Calculated properties

GGA-PBEsol predicts that GaAlN2 (R-3m) has an a of 2.925 Å, a c-axis length of 14.33 Å, a calculated density of 5.849 g cm⁻³, a mean distance to the closest neighbouring atom of 2.055 Å, a shortest Ga–X distance (X in the first shell) of 2.098 Å and a longest center-to-vertex distance in the Ga coordination polyhedron of 2.098 Å.
r²SCAN predicts that rock-salt germanium(II) sulfide (Fm-3m, no. 225) has a volume per atom of 19.6 Å³ per atom. In the lab, GeS (Pnma) shows a volume of 20.54 Å³/atom (diffraction).
GGA-PBE predicts that CMg$_{3}$Te (Pm-3m, no. 221) ((001) biaxial strain, ε = +1.6%) has a volume per atom of 18.6 Å³ per atom.
GGA-PBEsol gives Ba$_{2}$ZrTiO$_{6}$ (barium zirconium titanium oxide) (Pmm2, no. 25) (at 4 GPa) a m$_{e}$* of 1.25 mₑ.
GGA-PBEsol gives a 2D slab of molybdenum(IV) selenide (+2% in-plane uniaxial strain perpendicular to the shortest lattice vector) (remark: without LO-TO splitting) a top zone-centre optical mode of 354 cm^-1.
GGA-PBEsol predicts that GeO$_{4}$Si (P6$_{3}$, no. 173) (at 9 GPa) has an orientationally averaged effective hole mass (harmonic average) of 1.944 mₑ.
revTPSS predicts that ThCr2Si2-type BaPd2As2 (I4/mmm) (remark: doubtful: it includes the strain energy of another functional's geometry) has a formation energy of -0.75 eV atom⁻¹.
LDA predicts that a 2D slab of gallium monosulfide (at the lattice parameters of GaSe) has a m$_{e}$* of 0.18 mₑ.
PBE+U predicts that Rb2KNi2F7 (I4/mmm) has a largest on-site spin moment of 1.830 μ_B.
GGA-PBEsol predicts that wurtzite zinc(II) selenide (P6$_{3}$mc, no. 186) ((0001) biaxial strain, ε = -1.5%) has a calculated minimum direct energy gap of 1.275 eV. Measurements on unstrained ZnSe (wurtzite, P63mc) find a band gap of 2.8 eV.
GGA-PBEsol predicts that willemite-II trisilicon tetranitride (I-43d, no. 220) ((001) biaxial strain, ε = +3%) has a volume per atom of 9.9 Å³ per atom. Measurements on unstrained Si3N4 (P63/m) find a volume of 10.39 Å³/atom (200 K, diffraction).
GGA-PBEsol gives simple cubic Bi (Pm-3m) a volume per atom of 33.5 Å³ per atom. In experiments on Bi (R-3m), the volume is 35.38 Å³/atom (diffraction).
GGA-PBE gives ZrTiSi$_{4}$ (zirconium titanium silicide) (Amm2, no. 38) (uniaxial strain ε = -0.5% along [010]) a density of states at the Fermi energy of 0.201 states/eV per atom, a strain energy E$_{s}$ of 0.268 meV atom⁻¹ and an applied uniaxial stress (σ > 0 for tension) of -0.998 GPa.
r²SCAN gives lead zirconium oxide (P4mm, no. 99) a formation energy of -2.75 eV atom⁻¹.
MACE-MPA-0 (machine-learned potential) gives La$_{2}$O$_{8}$PTa (Cm, no. 8) (remark: without LO-TO splitting) a top zone-centre optical mode of 827 cm^-1.
r2SCAN+D3(BJ) predicts that ZrReS2Te2 (P-6m2) has a volume per atom of 22.9 Å³ per atom.